crystal; symmetry; case; expt.; method; calculated smallest valence-to-conduction band gap at the same k-point [eV]
orthorhombic AuKS; Cmcm, orthorhombic; -0.8% uniaxial strain along [001]; -; DFT-r2SCAN; 2.635
rhombohedral BiAlO3; R3c; at 10 GPa; -; DFT-PBEsol; 2.809
tetragonal Cs₂I₆Pd; I4/mmm, tetragonal; -; -; HSE06@PBE; 1.493
LiBiO3; R-3c; at 5 GPa; LiBiO3 (Pccn) at ambient pressure: band gap 1.63 eV; DFT-r2SCAN; 1.314
hexagonal AsB₂N; P6̄m2, hexagonal; -; -; rev-vdW-DF2; 0.451
α-PbO2-type titanium dioxide; -; at 6 GPa; TiO2 (anatase, I41/amd) at ambient pressure: smallest direct gap 3.98 eV (experiment quoted from earlier work); DFT-PBE; 2.736
monoclinic Pb₃SeTe₂; C2/m, monoclinic; -; -; HSEsol; 0.983
orthorhombic cadmium sulphate; Cmcm, orthorhombic; -; -; HSE06@PBE; 5.361
tetragonal zirconium silicate; P4̄m2, tetragonal; -; -; MS2; 2.739
monoclinic silica; Cc, monoclinic; -4.5% uniaxial strain along [100]; unstrained SiO2 (P42/mnm): optical gap 8.75 eV (single crystal, 290 K, optical absorption threshold); PBE+D3; 5.824
rhombohedral silver nitrate; R3̄c, rhombohedral; -; -; mBJ; 2.482
trigonal Al₂GaSb₃; P3m1, trigonal; +2.4% biaxial strain in the (10-10) plane, other dimensions held; -; r2SCAN+D3(BJ)-ATM+SOC; 0.494